- Nb₃Te₄ (niobium telluride) (P6₃/m, #176), neutral tellurium vacancy (6-fold site), supercell of 28 atoms: DFT (r2SCAN) DOS within ~0.4 eV of E_F 0.406 states/eV per atom
- (100) intermetallic TiW₂ surface (Fmmm, #69), slab thickness = 6.3 Å: DFT-PBEsol DOS within ~0.2 eV of E_F 1.276 states/eV per atom
- CuPt-type In₀.₅Al₀.₅P, zinc-on-indium substitution, on 1 of 7 sublattice sites: SevenNet-l3i5 (machine-learned potential) ΔE_sub 0.00 eV
- Cs₂PtCl₆ (cesium platinum chloride) (Fm3̄m, #225): r2SCAN0 computed maximum gap around the Fermi energy 4.467 eV, computed energy gap between occupied and unoccupied states 4.467 eV [observed: optical gap = 2.16 eV (powder)]
- Li6TeO6 (R-3): HSE06@PBE computed minimum vertical band gap 4.351 eV
- ordered CdSe₀.₄Te₀.₆ (Cm, #8), neutral antisite cadmium on the tellurium sublattice (site 3 of 3), supercell of 30 atoms: HSE06@PBE computed maximum gap around the Fermi energy 0.976 eV, computed energy gap between occupied and unoccupied states 0.976 eV [observed: undoped CdSe0.4Te0.6 (alloy): band gap = 1.32 eV (minimum of gap versus composition)]
- (110) ordered Ge₀.₅Si₀.₅O₂ surface (C222₁, #20), slab thickness = 10.1 Å: HSE06@PBE computed minimum vertical band gap 5.787 eV
- (100) eta2-AlCu surface, slab thickness = 6.0 Å: DFT-PBE γ_surf 1.34 J/m2
- (112̄0) Ge₅Sn surface (P3m1, #156), H-terminated 6.2 Å slab: DFT-PBEsol VBM depth below vacuum 4.60 eV
- ordered Zr₀.₇₅Ti₀.₂₅N (P4/mmm, #123), neutral zirconium vacancy (site 2 of 2), +0.75% biaxial (001) strain, 32-atom supercell, elemental reference states: PET-MAD-S 1.6 (machine-learned potential) E_form 3.33 eV
- NbMoSe₄ (niobium molybdenum selenide) (P3̄m1, #164), neutral selenium vacancy (site 1 of 4), supercell of 36 atoms: PBE+D3(BJ) (remark: doubtful) DOS within ~0.4 eV of E_F 0.379 states/eV per atom
- (001) AsPTa surface (P2/m, #10), slab thickness = 4.0 Å: DFT-PBE work function φ 4.25 eV
- GaAlO₃ (gallium aluminum oxide), (100)-cut slab, about 12 Å thick, orientation given in the ordered crystal's axes, with indium in place of the outermost aluminum: DFT-PBE electron affinity (EA) 4.33 eV
- (101̄0) wurtzite CSi surface, H-terminated 21.4 Å slab: DFT-PBE electron affinity (EA) 2.46 eV
- CdZnTe2 (R3m): MACE-MPA-0 (machine-learned potential) atomic volume 33.2 Å³ per atom
- HfOS (P2₁3, #198), neutral hafnium vacancy, 24-atom cell, chemical potentials of the pure elements: DFT-PBE (remark: doubtful: it includes the strain energy of another functional's geometry) E_form 11.51 eV